Simulation summary

r2SCAN meta-GGA predicts that the Fe-Co-Ni compound Fe3Co3Ni [I4mm, tetragonal] ((110) in-plane biaxial strain of +2.4%) has a unit-cell edge length a of 2.463 Å, a unit-cell edge length c of 26.11 Å, a density of 8.469 g/cm3, a mean nearest-neighbour (NN) spacing of 2.454 Å, a distance from iron to the closest atom in its first coordination shell of 2.463 Å and a longest Fe bond length in the first coordination shell of 2.686 Å.
r2SCAN meta-GGA predicts that Ti5Ta [P-62m] (+1.2% uniaxial strain along [0001]) has a unit-cell edge length a of 5.060 Å, a unit-cell edge length c of 4.756 Å, a density of 6.619 g/cm3, a mean nearest-neighbour (NN) spacing of 2.906 Å, a distance from tantalum to the closest atom in its first coordination shell of 2.907 Å and a longest Ta bond length in the first coordination shell of 2.921 Å.
HSE06 hybrid DFT predicts that GaAlBAs2P [P1] has a unit-cell edge length a of 5.236 Å, a b-axis length of 5.242 Å, a unit-cell edge length c of 8.581 Å, a density of 4.270 g/cm3 and a mean nearest-neighbour (NN) spacing of 2.243 Å.
DFT (PBEsol) gives the Mn-Co-Pt-Ni compound Mn3Co2PtNi2 [Fmm2, orthorhombic] ((001) in-plane biaxial strain of +1.2%) (remark: doubtful) a unit-cell edge length a of 7.134 Å, a b-axis length of 7.208 Å, a unit-cell edge length c of 7.217 Å, a density of 10.65 g/cm3, a mean nearest-neighbour (NN) spacing of 2.484 Å and a distance from platinum to the closest atom in its first coordination shell of 2.527 Å.
r2SCAN+D3(BJ) predicts that Sn2S3Se [P-1] (-3.6% biaxial strain in the (001) plane) has a unit-cell edge length a of 6.246 Å, a b-axis length of 7.132 Å, a unit-cell edge length c of 7.406 Å, a density of 5.006 g/cm3, a mean nearest-neighbour (NN) spacing of 2.558 Å and a distance from selenium to the closest atom in its first coordination shell of 2.648 Å.
r2SCAN+D3(BJ) predicts that F [I4/m, tetragonal] (external pressure of 2 GPa) has a unit-cell edge length a of 8.515 Å, a unit-cell edge length c of 2.789 Å, a density of 2.496 g/cm3, a mean nearest-neighbour (NN) spacing of 1.416 Å, a distance from fluorine to the closest atom in its first coordination shell of 1.416 Å and a longest F bond length in the first coordination shell of 1.416 Å. Experiment gives F2 (solid) at ambient pressure a density of 1.9 g/cm³.
r2SCAN meta-GGA gives zirconium platinum germanide (ZrPtGe) [Pnma, orthorhombic] ((001) in-plane biaxial strain of -0.5%) a unit-cell edge length a of 6.660 Å, a b-axis length of 3.968 Å, a unit-cell edge length c of 7.727 Å, a density of 11.67 g/cm3, a mean nearest-neighbour (NN) spacing of 2.615 Å and a distance from germanium to the closest atom in its first coordination shell of 2.535 Å. Measurements on ZrPtGe (Pnma) find a = 6.658, b = 3.975, c = 7.665 Å (295 K, diffraction, on the paper's own axes).
r2SCAN meta-GGA gives platinum zinc germanide (PtZn2Ge) [P6_3/mmc, hexagonal] ((0001) in-plane biaxial strain of -1.5%) a unit-cell edge length a of 4.231 Å, a unit-cell edge length c of 8.022 Å, a density of 10.64 g/cm3, a mean nearest-neighbour (NN) spacing of 2.531 Å, a distance from zinc to the closest atom in its first coordination shell of 2.620 Å and a longest Zn bond length in the first coordination shell of 2.811 Å.
r2SCAN meta-GGA gives zirconium silicide (Zr2Si) [P4/nmm, tetragonal] a unit-cell edge length a of 3.923 Å, a unit-cell edge length c of 7.654 Å, a density of 5.936 g/cm3, a mean nearest-neighbour (NN) spacing of 2.782 Å and a minimum distance from Zr to any other atom of 2.774 Å. In the lab, Zr2Si (C16, I4/mcm) shows a density of 6 g/cm³.
r2SCAN meta-GGA gives lanthanum scandium oxide (LaSc3O6) [Imm2, orthorhombic] a unit-cell edge length a of 5.712 Å, a b-axis length of 8.014 Å, a unit-cell edge length c of 5.499 Å, a density of 4.878 g/cm3, a mean nearest-neighbour (NN) spacing of 2.095 Å and a distance from oxygen to the closest atom in its first coordination shell of 2.076 Å.
r2SCAN+D3(BJ) gives C2H7N3S2 [P-1, triclinic] (external pressure of 2 GPa) a unit-cell edge length a of 4.513 Å, a b-axis length of 6.891 Å, a unit-cell edge length c of 8.275 Å, a density of 1.826 g/cm3, a mean nearest-neighbour (NN) spacing of 1.190 Å and a distance from nitrogen to the closest atom in its first coordination shell of 1.027 Å.
HSE06+D3 gives C8H10BrNO [P-1, triclinic] a unit-cell edge length a of 5.062 Å, a b-axis length of 9.299 Å, a unit-cell edge length c of 9.382 Å, a density of 1.743 g/cm3 and a mean nearest-neighbour (NN) spacing of 1.173 Å.